We ran Boltzmann equation in r²SCAN, with Ba's mass set to 40 on BaHfN2 (P4/nmm, tetragonal) (temperature: 300, mass of: Ba, mass: 40.0) and found that its share of the lattice thermal conductivity that is tunnelling between modes at 300 K by the Boltzmann equation in r2SCAN, with one element's mass changed is 3.02 %, its share of the heat-carrying phonons' scattering that is by four-phonon collisions at 300 K by the Boltzmann equation in r2SCAN, with one element's mass changed is 7.3 %, its free path beyond which half of the heat is carried at 300 K by the Boltzmann equation in r2SCAN, with one element's mass changed is 22.0 nm, its lattice thermal conductivity along a at 300 K by the Boltzmann equation in r2SCAN, with one element's mass changed is 9.89 W/(m K), its lattice thermal conductivity along b at 300 K by the Boltzmann equation in r2SCAN, with one element's mass changed is 9.89 W/(m K) and its lattice thermal conductivity along c at 300 K by the Boltzmann equation in r2SCAN, with one element's mass changed is 4.15 W/(m K). When Rb2Bi4Se7 (P21/m, monoclinic) is calculated with r²SCAN+rVV10, the volume is 32 Å³/atom. Experimentally, Ba4Ga2O7 (P21/c) has a volume of 17.47 Å³/atom (diffraction). We ran r²SCAN on Ba4Ga2O7 (P21/c, monoclinic) and found that its volume is 17 Å³/atom. We ran harmonic phonons in HSE06 (as a correction to r²SCAN's, with PBEsol+U's Born charges) on Mg4MnTiO8 (P2/m) and found that its highest phonon at Γ without the LO shift by HSE06 is 868 cm⁻¹, its most imaginary phonon (negative, or 0 if there is none) by HSE06 is -274 cm⁻¹, its lowest optical phonon at Γ (negative if imaginary) by HSE06 is -273 cm⁻¹, its lowest phonon among the waves that double the cell (negative if imaginary) by HSE06 is -274 cm⁻¹ and its highest phonon by HSE06 is 875 cm⁻¹. When the (130) La2NiN surface (Cmcm, orthorhombic) (NM calculation) is calculated with r²SCAN, the work function is 2.9 eV. When LiSr4B3N6 (Im-3m) is measured, the volume is 14.80 Å³/atom (diffraction). We ran r²SCAN+rVV10 on LiSr4B3N6 (Im-3m, cubic) and found that its volume is 15 Å³/atom. We ran HSE on CuMg2AlSe4 (I-42m, tetragonal) and found that its formation energy is -1.1 eV/atom. When Sr2NiUO6 (P21/c) is calculated with Boltzmann equation in the hybrid HSE06, the share of the lattice thermal conductivity that is tunnelling between modes at 300 K by the Boltzmann equation in HSE06 is 14.88 % and the mean width of the phonons, as a share of their frequency, in HSE06 at 300 K is 3.4 %. We ran r²SCAN on bismuth vanadate (Pnna, orthorhombic) and found that its electronic permittivity by r2SCAN is 6.34. Experimentally, FeB (orthorhombic, Pnma) has a formation enthalpy of -71.1 kJ/mol (298.15 K). We ran r²SCAN+rVV10 on iron monoboride (Cmcm, orthorhombic) and found that its formation energy is -0.3 eV/atom. We ran r²SCAN+U on MnCr2O8 (P-1, triclinic) and found that its density is 3.19 g/cm³ and its energy above competing phases is 52 meV/atom. When Cu2Al2TeSe3 (C2, monoclinic) is calculated with r²SCAN+rVV10, the lattice thermal conductivity in its best direction at 300 K by the Boltzmann equation in r2SCAN is 6.60 W/(m K).